Computed values

When CoCu (#194) is calculated with DFT-PBE, the cell length a is 2.494 Å, the unit-cell parameter c is 8.497 Å, the volumetric mass density is 8.885 g/cm³ and the avg. NN distance r<sub>NN</sub> is 2.494 Å.
In the lab, ZnSe (F-43m) shows an electronic permittivity of 5.9. We ran DFT-PBEsol on wurtzite zinc selenide (remark: doubtful) and found that its mean electronic dielectric constant ε<sub>∞</sub> is 7.263.
When GeLi<sub>2</sub>O<sub>6</sub>Te (#146) (under biaxial strain of -0.5% in the (11-20) plane) is calculated with PBE+D3(BJ), the electron effective mass is 0.53 m₀.
When MoTe<sub>4</sub>W (#51) is calculated with HSE06@PBE, the computed minimum direct energy gap is 1.256 eV.
When C<sub>5</sub>Ge<sub>3</sub>Pb<sub>2</sub> (#5) is calculated with MACE-MPA-0 (machine-learned potential), the K<sub>0</sub> is 181 GPa.
When Ti2ZrSnO8 (I-4) is calculated with PET-OMAD-S+D3(BJ) (machine-learned potential), the mean atomic volume is 10 Å³ per atom.
When a 2D form of IPPt (both in-plane lattice constants changed by +2%) is calculated with DFT-r2SCAN (remark: doubtful), the VBM depth below vacuum is 4.6 eV.
We ran PET-OMAD-S (machine-learned potential) on AsLi<sub>6</sub>P (#123) (remark: without LO-TO splitting) and found that its ω<sub>max</sub>(Γ) is 450 1/cm.
Measurements on CuInO2 (R-3m) find a volume of 13.60 Å³/atom (diffraction). We ran PBE+D3(BJ) on copper indium oxide (#156) and found that its mean atomic volume is 14 Å³ per atom.
We ran optB88-vdW on zirconium ditelluride (#164) (remark: without LO-TO splitting) and found that its ω<sub>max</sub>(Γ) is 209 1/cm.
When CdSe<sub>2</sub>Zn (#115) is calculated with DFT-r2SCAN, the minimum optical phonon frequency ω<sub>min</sub> at the Γ point (imaginary modes negative) is 53.61 1/cm.
We ran DFT-PBEsol on O<sub>6</sub>Pb<sub>2</sub>SnTi (#38) ((001) in-plane biaxial strain of +1%, no out-of-plane cell relaxation) and found that its avg. NN distance r<sub>NN</sub> is 2.050 Å, its shortest Ti nearest-neighbour distance is 1.789 Å and its longest Ti bond length in the first coordination shell is 2.263 Å.